DFT results

marcasite-type ruthenium diantimonide (Pnnm) by r2SCAN → G_H 88.66 GPa, Young's modulus E in the Hill approximation 215.7 GPa, Poisson's ratio (Voigt–Reuss–Hill average) 0.216, longitudinal sound speed in the polycrystalline material 5.254 km/s, v_t (polycrystal) 3.161 km/s, Debye temperature from elastic constants 374.3 K; vs measured: Debye temperature 359 K (single crystal, calorimetric, specific heat)
orthorhombic AsGa5P4 (Imm2), lattice parameters set to Al5P4As values by PET-OMat-S+D3(BJ) (machine-learned potential) → G_H 48.07 GPa, Young's modulus E in the Hill approximation 119.5 GPa
rhombohedral F3HgSr (R3c) by PET-MAD-S 1.6 (machine-learned potential) → G_H 10.96 GPa, Young's modulus E in the Hill approximation 30.53 GPa, C11 80.91 GPa, C12 59.04 GPa, C13 43.05 GPa, C33 40.64 GPa
rhombohedral Ag5Br2P (R-3m) by MACE-MPA-0 (machine-learned potential) → G_H 3.93 GPa, Young's modulus E in the Hill approximation 11.41 GPa, C11 46.11 GPa, C12 40.37 GPa, C13 30.07 GPa, C33 52.26 GPa
A-type yttrium oxide (P-3m1) by MACE-MPA-0 (machine-learned potential) → G_H 46.84 GPa, Young's modulus E in the Hill approximation 126.7 GPa, C11 247.6 GPa, C12 138.4 GPa, C13 102.0 GPa, C33 159.7 GPa; vs measured: Y2O3 (Ia-3): shear modulus 69.6 GPa (ceramic, 298 K, extrapolated to zero porosity), Young's modulus 173 GPa
B20 CoSi (P213) by PBEsol → G_H 128.5 GPa, Young's modulus E in the Hill approximation 327.5 GPa, C11 408.2 GPa, C12 159.1 GPa, C44 131.2 GPa; vs measured: C11 345.3 GPa (single crystal, 300 K), C12 131.3 GPa (single crystal, 300 K), C44 115.9 GPa (single crystal, 300 K)
rhombohedral Hg7S4Se3 (R3m) by PET-MAD-S 1.6+D3(BJ) (machine-learned potential) → G_H 12.16 GPa, Young's modulus E in the Hill approximation 33.87 GPa, C11 69.53 GPa, C12 46.94 GPa, C13 39.53 GPa, C33 81.44 GPa
Pd2NiAg2Cu7 (Pmm2) by EAM (force field) → G_H 29.31 GPa, Young's modulus E in the Hill approximation 81.51 GPa, Poisson's ratio (Voigt–Reuss–Hill average) 0.390, longitudinal sound speed in the polycrystalline material 4.115 km/s, v_t (polycrystal) 1.746 km/s, Debye temperature from elastic constants 247.3 K
antifluorite sodium sulfide (Fm-3m) by PET-OMat-S (machine-learned potential) → G_H 14.43 GPa, Young's modulus E in the Hill approximation 37.30 GPa, C11 50.56 GPa, C12 19.65 GPa, C44 13.78 GPa; vs measured: C11 81.4 GPa (antifluorite), C12 33.4 GPa (antifluorite), C44 21.3 GPa (antifluorite)
rhombohedral AlGaIn2S6 (R3) by MACE-MPA-0 (machine-learned potential) → G_H 24.78 GPa, Young's modulus E in the Hill approximation 67.35 GPa, C11 124.7 GPa, C12 73.22 GPa, C13 49.12 GPa, C33 126.2 GPa
zinc-blende GeSi (F-43m) by Tersoff (force field) → G_H 56.96 GPa, Young's modulus E in the Hill approximation 140.1 GPa, ΔE relative to Pmna 1.580 meV per atom
InBeN (Cmce) by PET-MAD-S 1.6 (machine-learned potential) → G_H 43.64 GPa, Young's modulus E in the Hill approximation 107.9 GPa
hexagonal InScSe3 (P63/mmc) by LDA → G_H 15.30 GPa, Young's modulus E in the Hill approximation 42.62 GPa, C11 89.34 GPa, C12 79.59 GPa, C13 32.24 GPa, C33 127.5 GPa
trigonal Hf3N6Nb2Si (P-3m1) by MACE-MPA-0 (machine-learned potential) → G_H 93.21 GPa, Young's modulus E in the Hill approximation 248.3 GPa, C11 332.5 GPa, C12 181.4 GPa, C13 202.5 GPa, C33 396.8 GPa
cubic Li3SbTe4 (P-43m) by MACE-MPA-0+D3(BJ) (machine-learned potential) → G_H 2.53 GPa, Young's modulus E in the Hill approximation 6.16 GPa, C11 10.84 GPa, C12 0.02 GPa, C44 1.44 GPa, Poisson's ratio (Voigt–Reuss–Hill average) 0.217
tetragonal niobium arsenide (I41md) by r2SCAN → G_H 94.70 GPa, Young's modulus E in the Hill approximation 240.0 GPa, C11 289.7 GPa, C12 142.9 GPa, C13 115.5 GPa, C33 235.7 GPa
hexagonal Ge3Ni6Si3Zr (P-6m2) by PET-OMat-S (machine-learned potential) → G_H 69.34 GPa, Young's modulus E in the Hill approximation 180.8 GPa, C11 219.2 GPa, C12 103.5 GPa, C13 104.5 GPa, C33 343.4 GPa
monoclinic zinc tetraphosphide (P21/c) by r2SCAN → G_H 40.73 GPa, Young's modulus E in the Hill approximation 101.5 GPa, Poisson's ratio (Voigt–Reuss–Hill average) 0.246, longitudinal sound speed in the polycrystalline material 5.950 km/s, v_t (polycrystal) 3.451 km/s
Cu (Fm-3m) by PET-OMat-S (machine-learned potential) → G_H 48.79 GPa, Young's modulus E in the Hill approximation 131.6 GPa, C11 177.6 GPa, C12 128.9 GPa, C44 77.43 GPa; vs measured: shear modulus 45.5 GPa (polycrystal, 293 K), Young's modulus 117 GPa (fcc), C11 168 GPa (fcc, single crystal), C12 122 GPa (cubic, single crystal, 298 K, adiabatic), C44 75.39 GPa (single crystal, 300 K)
monoclinic AgAl3Co2 (Cm) by SevenNet-0 (machine-learned potential) → G_H 45.62 GPa, Young's modulus E in the Hill approximation 123.1 GPa, Poisson's ratio (Voigt–Reuss–Hill average) 0.349, longitudinal sound speed in the polycrystalline material 5.624 km/s, v_t (polycrystal) 2.706 km/s, Debye temperature from elastic constants 379.2 K
monoclinic Cu2GaInO4 (C2/m) by MACE-MPA-0 (machine-learned potential) → G_H 44.06 GPa, Young's modulus E in the Hill approximation 118.4 GPa, Poisson's ratio (Voigt–Reuss–Hill average) 0.344, longitudinal sound speed in the polycrystalline material 5.533 km/s, v_t (polycrystal) 2.701 km/s, Debye temperature from elastic constants 385.1 K
antifluorite magnesium stannide (Fm-3m) by r2SCAN → G_H 35.33 GPa, Young's modulus E in the Hill approximation 84.56 GPa, C11 86.94 GPa, C12 26.20 GPa, C44 39.09 GPa, Poisson's ratio (Voigt–Reuss–Hill average) 0.197; vs measured: shear modulus 34.2 GPa (Voigt average from measured stiffnesses), C11 82.4 GPa (300 K), C12 20.8 GPa (sound velocities), C44 36.6 GPa
monoclinic CuO8ScW2 (P2) by SevenNet-0 (machine-learned potential) → G_H 35.46 GPa, Young's modulus E in the Hill approximation 97.13 GPa, Poisson's ratio (Voigt–Reuss–Hill average) 0.369, longitudinal sound speed in the polycrystalline material 4.945 km/s, v_t (polycrystal) 2.249 km/s, Debye temperature from elastic constants 330.4 K
orthorhombic Mo2N3V (Pmn21) by PET-OMat-S (machine-learned potential) → G_H 182.1 GPa, Young's modulus E in the Hill approximation 467.2 GPa
Ba3Sn2O7 (I4/mmm) by MACE-MPA-0+D3(BJ) (machine-learned potential) → G_H 63.82 GPa, Young's modulus E in the Hill approximation 162.2 GPa, Poisson's ratio (Voigt–Reuss–Hill average) 0.271, longitudinal sound speed in the polycrystalline material 5.502 km/s, v_t (polycrystal) 3.085 km/s, Debye temperature from elastic constants 408.1 K
Ga6NAs5 (P3m1) by MACE-MPA-0+D3(BJ) (machine-learned potential) → G_H 28.24 GPa, Young's modulus E in the Hill approximation 75.37 GPa, C11 110.5 GPa, C12 65.31 GPa, C13 47.06 GPa, C33 143.7 GPa
tetragonal FeMnNi3Pt3 (P-4m2) by MACE-MPA-0 (machine-learned potential) → G_H 91.69 GPa, Young's modulus E in the Hill approximation 240.3 GPa, C11 287.6 GPa, C12 175.3 GPa, C13 165.8 GPa, C33 310.8 GPa
Ag2CuSn (Pm) by MACE-MPA-0 (machine-learned potential) → G_H 18.91 GPa, Young's modulus E in the Hill approximation 52.30 GPa
rock-salt yttrium bismuthide (Fm-3m) by CHGNet 0.3.0 (machine-learned potential) → G_H 12.78 GPa, Young's modulus E in the Hill approximation 35.15 GPa, C11 67.73 GPa, C12 36.36 GPa, C44 11.14 GPa, Poisson's ratio (Voigt–Reuss–Hill average) 0.375
tetragonal In3P2Sb (I-4m2) by LDA (remark: doubtful) → G_H 24.76 GPa, Young's modulus E in the Hill approximation 65.17 GPa, C11 92.62 GPa, C12 40.27 GPa, C13 46.21 GPa, C33 81.64 GPa
rhombohedral SSeSn2 (R-3m), lattice parameters set to Pb2SSe values by PBE → G_H 26.01 GPa, Young's modulus E in the Hill approximation 63.04 GPa, C11 69.02 GPa, C12 17.57 GPa, C13 22.95 GPa, C33 62.98 GPa
trigonal C2SiSn (P3m1) by PET-MAD-S 1.6 (machine-learned potential) → G_H 119.3 GPa, Young's modulus E in the Hill approximation 290.9 GPa, C11 337.1 GPa, C12 101.4 GPa, C13 63.95 GPa, C33 422.3 GPa